compound  symmetry  case  functional  remark  result  measured
simple cubic elemental tin  -  -  PBEsol  -  electronic density of states near the Fermi level (within about 0.4 eV) 0.551 states/eV per atom; highest Γ-point phonon frequency of the simulation cell 118.9 cm-1  -
indium(II) telluride  -  nanosheet  PBEsol  -  E$_{form}$ -0.27 eV/atom  -
trigonal InGa$_2$BN$_4$  P3m1  -  PBE  -  average electron effective mass 0.19 m₀  -
zinc-blende GaAs  F-43m  +2% uniaxial strain along [110]  bond-order (force field)  -  volume 22.9 Å³ per atom  unstrained GaAs (F-43m): volume = 22.59 Å³/atom (diffraction)
B3 aluminium arsenide  -  shear strain of +6.75% between the [110] and [001] directions  r2SCAN  -  energy difference ΔE with respect to the unstrained lattice 19.02 meV/atom; τ$_{shear}$ 3.955 GPa  -
orthorhombic InGaAlSb$_3$  Imm2  +0.5% strain applied along the [001] axis  PBE+D3  -  energy difference ΔE with respect to the unstrained lattice 0.113 meV/atom; σ (uniaxial, tension positive) 0.232 GPa  -
Pt3Ge2  Cmcm  +2.4% uniaxial strain along [010]  PBE  -  electronic density of states near the Fermi level (within about 0.2 eV) 0.394 states/eV per atom  -
tetragonal YSc$_2$InN$_4$  P4mm  P = 7.5 GPa  HSE06  -  computed band gap 1.40 eV  -
tetragonal ordered PbZr$_{0.5}$Hf$_{0.5}$O$_3$  P4mm  -  vdW-DF-C09  -  lowest zone-center optical phonon frequency (negative if imaginary) -104.7 cm-1  -
orthorhombic AuGaF$_4$  Cmmm  -  LDA  without LO-TO splitting  top zone-centre optical mode 572 cm-1  -
rhombohedral PbSi$_4$C$_5$  R3m  -  SevenNet-l3i5 (machine-learned potential)  -  stiffness matrix element C44 81.32 GPa; Poisson's ratio (Hill) 0.283; speed of sound (longitudinal, polycrystalline) 7.800 km/s; polycrystalline shear wave velocity 4.290 km/s; Debye temperature from elastic constants 623.7 K  -
hexagonal MoW$_2$N$_3$  P-62c  -  PBEsol  doubtful: the cell's symmetry or starting geometry may have kept it from a lower structure  electronic density of states near the Fermi level (within about 0.4 eV) 0.540 states/eV per atom  -
tetragonal BaSnO$_2$  P4mm  lattice parameters set to PbSnO$_2$ values  rev-vdW-DF2  -  average distance from each atom to its closest neighbor 2.256 Å; avg. NN distance at the Ba site (4 neighbors) 2.557 Å  -
Co3Pb2S2  R-3m  -  AM05  -  volume 16.3 Å³ per atom  -
monoclinic hafnium(IV) chloride  P2/c  -1% strain applied along the [100] axis  PET-MAD-S 1.6+D3(BJ) (machine-learned potential)  -  volume 27.1 Å³ per atom  unstrained HfCl4 (P2/c): volume = 27.35 Å³/atom (diffraction)
rhombohedral PbSiP$_2$  R3m  P = 4 GPa  PBE+D3(BJ)  doubtful: the k-mesh, or the interpolation on it, may be too coarse  volume 22.7 Å³ per atom  -
orthorhombic Tl$_2$InI$_3$  Cmmm  -  LDA  -  volume 33.2 Å³ per atom  -
trigonal RuCoNiGe$_6$  P3m1  -  PBE  -  E$_{form}$ -0.12 eV/atom  -
inverse perovskite Ba$_3$PbO  -  -  LDA  -  Hill-averaged shear modulus G$_H$ 27.50 GPa; VRH Young's modulus 68.13 GPa; stiffness matrix element C11 79.89 GPa; stiffness matrix element C12 25.23 GPa; stiffness matrix element C44 27.62 GPa; Poisson's ratio (Hill) 0.239  -
tetragonal ordered Hf$_{0.5}$Zr$_{0.5}$O$_2$  P-4m2  -1% strain applied along the [100] axis  PBE  -  energy difference ΔE with respect to the unstrained lattice 0.756 meV/atom; σ (uniaxial, tension positive) -2.100 GPa  -
IrRhAl2  P4/mmm  -1% biaxial strain in the (001) plane  r2SCAN  -  unit-cell parameter a 2.954 Å; c lattice constant 6.039 Å; density ρ 11.00 g/cc; average distance from each atom to its closest neighbor 2.573 Å; distance from iridium to the closest atom in its first coordination shell 2.588 Å; distance from Ir to its farthest first-shell neighbor 2.588 Å  -
monoclinic ordered In$_{0.5}$Sc$_{0.25}$Al$_{0.25}$N  Cm  +1% strain applied along the [100] axis  r2SCAN  -  unit-cell parameter a 12.59 Å; unit-cell parameter b 3.404 Å; c lattice constant 5.922 Å; density ρ 5.310 g/cc; average distance from each atom to its closest neighbor 2.014 Å; distance from scandium to the closest atom in its first coordination shell 2.054 Å  -
monoclinic NbPtTe$_4$  P2/m  -  r2SCAN  doubtful: it includes the strain energy of another functional's geometry  E$_{form}$ -0.31 eV/atom  -
tetragonal ordered HfSn$_{0.5}$Si$_{0.5}$O$_4$  I-4m2  biaxially strained by -1% in the (100) plane  HSE06@PBE  -  computed lowest direct band-gap energy E$_{dir}$ 5.264 eV  -